Computed values

Compound & Symmetry & Method & Result & experiment \\
\hline
orthorhombic Cu1 Nb2 Si2 & Immm, #71 & PET-OMAD-S (machine-learned potential) & shear modulus (Hill average) 92.48 GPa; Young's modulus (Hill average) 235.8 GPa; Poisson's ratio (Hill average) 0.275; longitudinal speed of sound in a polycrystal 6.490 km/s; transverse speed of sound in a polycrystal 3.618 km/s; elastic Debye temperature 493.4 K & - \\
orthorhombic Cu1 Ni2 Pd2 & Cmcm, #63 & MACE-MPA-0 (machine-learned potential) & shear modulus (Hill average) 60.97 GPa; Young's modulus (Hill average) 162.7 GPa; highest zone-centre vibration of the computed cell 222.6 cm⁻¹; energy of mixing from Pd4Cu and Ni4Cu in the I4/mmm structure 40.96 meV/atom; Poisson's ratio (Hill average) 0.334; longitudinal speed of sound in a polycrystal 4.939 km/s & - \\
monoclinic Ba2 O8 Zr3 & C2/m, #12 & MACE-MPA-0+D3(BJ) (machine-learned potential) & shear modulus (Hill average) 36.17 GPa; Young's modulus (Hill average) 96.99 GPa; Poisson's ratio (Hill average) 0.341; longitudinal speed of sound in a polycrystal 5.412 km/s; transverse speed of sound in a polycrystal 2.660 km/s; elastic Debye temperature 346.6 K & - \\
tetragonal Cd1 Hg1 Te4 Zn2 & I-42m, #121 & SevenNet-0+D3(BJ) (machine-learned potential) & shear modulus (Hill average) 11.03 GPa; Young's modulus (Hill average) 30.61 GPa; elastic constant C11 53.54 GPa; elastic constant C12 41.19 GPa; elastic constant C13 41.46 GPa; elastic constant C33 54.51 GPa & - \\
rock-salt muriate of potash & Fm-3m, #225 & LDA & shear modulus (Hill average) 11.81 GPa; Young's modulus (Hill average) 30.48 GPa; elastic constant C11 59.35 GPa; elastic constant C12 6.76 GPa; elastic constant C44 6.44 GPa; Poisson's ratio (Hill average) 0.291 & shear modulus = 9.59 GPa (rock salt, single crystal, 298 K, Hill average of single-crystal elastic constants, ultrasonic pulse), Young's modulus = 24 GPa (single crystal, 298 K, forged), C11 = 40.95 GPa (adiabatic), C12 = 6.9 GPa (295 K), C44 = 6.31 GPa (NaCl type, single crystal, 298 K, adiabatic), Poisson's ratio = 0.277 (isotropic average of measured elastic constants) \\
cubic Fe8 Mn3 Si5 & Pm-3m, #221 & MACE-MPA-0 (machine-learned potential) & shear modulus (Hill average) 115.0 GPa; Young's modulus (Hill average) 287.3 GPa; elastic constant C11 296.7 GPa; elastic constant C12 138.5 GPa; elastic constant C44 147.7 GPa; Poisson's ratio (Hill average) 0.250 & - \\
orthorhombic K2 Pd1 S2 & Cmc2$_1$, #36 & PET-MAD-S 1.6 (machine-learned potential) & shear modulus (Hill average) 15.41 GPa; Young's modulus (Hill average) 40.47 GPa; Poisson's ratio (Hill average) 0.314; longitudinal speed of sound in a polycrystal 4.127 km/s; transverse speed of sound in a polycrystal 2.151 km/s; elastic Debye temperature 245.7 K & - \\
Co3Ru3Ge2Si & P-62m & PET-OMat-S (machine-learned potential) & shear modulus (Hill average) 42.63 GPa; Young's modulus (Hill average) 119.2 GPa; elastic constant C11 258.1 GPa; elastic constant C12 208.8 GPa; elastic constant C13 162.2 GPa; elastic constant C33 208.2 GPa & - \\